Computed values

1. In2GaAl2N5 in R3m, neutral In-on-Al antisite (site 1 of 2), 30-atom cell: HSE06@PBE theoretical width of the largest electronic gap close to EF 1.744 eV, theoretical HOMO-LUMO gap 1.744 eV
2. galena (PbS) in Fm-3m, S-site As (As_S), site fraction 1/16: GGA-PBE theoretical width of the largest electronic gap close to EF 0.268 eV, theoretical HOMO-LUMO gap 0.000 eV [lab value: undoped PbS (cubic, Fm-3m): band gap 0.41 eV (298 K)]
3. HfSSe in P3m1, biaxially strained by +1.5% in the (0001) plane: PBE+D3(BJ) theoretical width of the largest electronic gap close to EF 0.699 eV, theoretical HOMO-LUMO gap 0.699 eV
4. rutile MgF2 in P42/mnm, biaxially strained by -1.6% in the (001) plane: HSE06@PBE theoretical width of the largest electronic gap close to EF 9.213 eV, theoretical HOMO-LUMO gap 9.213 eV [lab value: unstrained MgF2 (P42/mnm): optical gap 11.8 eV (single crystal)]
5. InAlO3 in R32: LDA theoretical width of the largest electronic gap close to EF 2.296 eV, theoretical HOMO-LUMO gap 2.296 eV
6. β-Si3N4 in P63/m, N-site O (O_N) (site 1 of 2), site fraction 1/24: PBE+D4 theoretical width of the largest electronic gap close to EF 4.065 eV, theoretical HOMO-LUMO gap 0.000 eV [lab value: undoped Si3N4 (amorphous): band gap 5.0 eV (stoichiometric)]
7. Ga4SnSiO10 in Amm2, N substituting for O (site 2 of 6), 5% N: r²SCAN (remark: doubtful) theoretical width of the largest electronic gap close to EF 1.254 eV
8. CsCaH3 in R-3m, at a (111) biaxial strain of -1%, indices referred to the ordered structure's axes: LDA theoretical width of the largest electronic gap close to EF 2.620 eV, theoretical HOMO-LUMO gap 2.620 eV
9. GaAlSb2 in P3m1: B3LYP theoretical width of the largest electronic gap close to EF 1.355 eV, theoretical HOMO-LUMO gap 1.355 eV
10. Tl3SbS3 in R3m, Te substituting for S, 1 in 12: HSE06@PBE theoretical width of the largest electronic gap close to EF 1.833 eV, theoretical HOMO-LUMO gap 1.833 eV [lab value: undoped Tl3SbS3 (R3m): band gap 1.48 eV (direct)]
11. Ge3SiO8 in P2/m: PBE0@PBE theoretical width of the largest electronic gap close to EF 4.384 eV, theoretical HOMO-LUMO gap 4.384 eV
12. LaYTa2O8 in P2, Nb substituting for Ta (site 1 of 2), 1 in 4: HSE06@PBE theoretical width of the largest electronic gap close to EF 5.667 eV, theoretical HOMO-LUMO gap 5.667 eV
13. CdZnSe2 in R3m: HSE06@PBE theoretical width of the largest electronic gap close to EF 1.688 eV, theoretical HOMO-LUMO gap 1.688 eV [lab value: CdZnSe2 (alloy, F-43m): band gap 2.1 eV (experimental value quoted from Adachi's 2009 compilation)]
14. TiS3 in P21/m, S-site N (N_S) (site 2 of 3), site fraction 1/24: r2SCAN+D3(BJ)-ATM theoretical width of the largest electronic gap close to EF 0.421 eV, theoretical HOMO-LUMO gap 0.000 eV [lab value: undoped TiS3 (P21/m): band gap 1.3 eV]
15. InAl3O6 in R3: LDA theoretical width of the largest electronic gap close to EF 3.638 eV, theoretical HOMO-LUMO gap 3.638 eV
16. BaSrTi2O6 in Cm: AM05 theoretical width of the largest electronic gap close to EF 1.936 eV, theoretical HOMO-LUMO gap 1.936 eV [lab value: Ba0.5Sr0.5TiO3 (alloy, Pm-3m): optical gap 3.96 eV (film)]
17. MgZnO2 in P3m1: B3LYP+D4 theoretical width of the largest electronic gap close to EF 3.923 eV, theoretical HOMO-LUMO gap 3.923 eV [lab value: Mg0.5Zn0.5O (alloy): band gap 4.5 eV (film)]
18. Cd3Zn3S4Se2 in P3m1: PBE0 theoretical width of the largest electronic gap close to EF 2.616 eV, theoretical HOMO-LUMO gap 2.616 eV
19. SrCaAsI in Pmm2: PBE0@PBE theoretical width of the largest electronic gap close to EF 2.075 eV, theoretical HOMO-LUMO gap 2.075 eV
20. Li2TaNbO6 in R3: GGA-PBEsol theoretical width of the largest electronic gap close to EF 4.059 eV, theoretical HOMO-LUMO gap 4.059 eV
21. Mg4CdZnO6 in P2/m, neutral O vacancy (V_O) (site 3 of 4), 24 atoms/cell: HSE06@PBE theoretical width of the largest electronic gap close to EF 1.805 eV, theoretical HOMO-LUMO gap 1.107 eV
22. BiSbSe3 in R3m: PBE0 theoretical width of the largest electronic gap close to EF 1.172 eV, theoretical HOMO-LUMO gap 1.172 eV
23. MgZn3SSe3 in Pm, Ga substituting for Zn (site 5 of 6), 1 in 12: PBEsol+D3 theoretical width of the largest electronic gap close to EF 1.320 eV, theoretical HOMO-LUMO gap 0.000 eV
24. Al2AsSb in P1: B3LYP theoretical width of the largest electronic gap close to EF 1.686 eV, theoretical HOMO-LUMO gap 1.686 eV
25. GeSe, Se-site Br (Br_Se) in a sheet, site fraction 1/18: GGA-PBE theoretical width of the largest electronic gap close to EF 0.986 eV, theoretical HOMO-LUMO gap 0.000 eV
26. BaTiO3 in Pmm2, biaxially strained by +0.8% in the (100) plane: HSE theoretical width of the largest electronic gap close to EF 3.329 eV, theoretical HOMO-LUMO gap 3.329 eV [lab value: unstrained BaTiO3 (perovskite, P4mm): band gap 3.3 eV (approximate)]
27. HgZnSSe in P3m1: HSE theoretical width of the largest electronic gap close to EF 0.914 eV, theoretical HOMO-LUMO gap 0.914 eV
28. SiSSe in P1: MS2 theoretical width of the largest electronic gap close to EF 2.983 eV, theoretical HOMO-LUMO gap 2.983 eV
29. HCdOCl in P63mc, neutral Cd interstitial (Cd_i), 32 atoms/cell: HSE theoretical width of the largest electronic gap close to EF 1.952 eV, theoretical HOMO-LUMO gap 1.583 eV
30. ScGaAlInO6 in R3, neutral antisite Al on the Sc sublattice (Al_Sc), 40 atoms/cell: LDA theoretical width of the largest electronic gap close to EF 3.234 eV, theoretical HOMO-LUMO gap 3.234 eV
31. Al3NPAs in Imm2, neutral N vacancy (V_N), 30 atoms/cell: HSE theoretical width of the largest electronic gap close to EF 0.442 eV, theoretical HOMO-LUMO gap 0.442 eV, net spin magnetisation per cell 0.981 μB, maximum site-projected spin moment 0.039 μB
32. HfZrTi2O8 in Pmm2, neutral O vacancy (V_O) (site 5 of 8), 24 atoms/cell: AM05 (remark: doubtful: the moment doesn't fit the electron count, so bands are partly filled on this k-mesh) theoretical width of the largest electronic gap close to EF 2.166 eV, theoretical HOMO-LUMO gap 0.000 eV